formula	space group	case	functional	remark	result	lab value
AuGa₅Te₈ (gold gallium telluride)	P4̄2m	neutral interstitial lithium (Liᵢ), 28-atom cell	DFT (PBEsol)	-	largest shift of a host atom 0.214 Å	-
Sn₂Si₆C₇Ge	Cm	neutral silicon vacancy (V_{Si}) (site 6 of 6), 32-atom cell, from the pure elements	DFT (PBEsol)	doubtful: the cell, or its vacuum, may be too small for this result	formation energy 5.33 eV	-
WRu₂Si (tungsten ruthenium silicide)	-	(110) thin film, about 8 Å thick (on the ordered crystal's own axes), with Co for the outermost Ru	r2SCAN meta-GGA	-	work function 4.57 eV	-
monoclinic Ba₂BiTaO₆	-	substitutional ruthenium on the bismuth site (Ru_{Bi}), 1 in 4	HSE06 hybrid DFT	-	computed widest gap near the Fermi level 1.878 eV; computed gap between filled and empty levels 1.878 eV; net spin moment of the cell 1 μB; largest spin moment on one atom 0.697 μB	Ba2BiTaO6 (R-3): band gap 3.2 eV (film, 40 nm, optical absorption)
Ca-Au-In compound Ca₅Au₄In	P4/mmm	-	r2SCAN meta-GGA	-	density of states within about 0.4 eV of the Fermi level 0.527 states/eV per atom	-
ordered Sn₀.₂Ge₀.₈Se₀.₄Te₀.₆ (112̄0) surface	R3m	8.3 Å film	HSE12	doubtful: it includes the strain energy of another functional's geometry	surface energy 0.17 J/m²	-
Fe₄CoNi₃B₄ (iron cobalt nickel boride)	Amm2	-	r2SCAN meta-GGA	-	density of states within about 0.4 eV of the Fermi level 0.542 states/eV per atom; spin polarisation near the Fermi level -41.18 %; largest spin moment on one atom 2.485 μB	-
Zr-Co-Ni-Al compound Zr₃CoNi₂Al₃	-	(101̄0) thin film, about 12 Å thick (on the ordered crystal's own axes)	TASK	-	work function 3.35 eV	-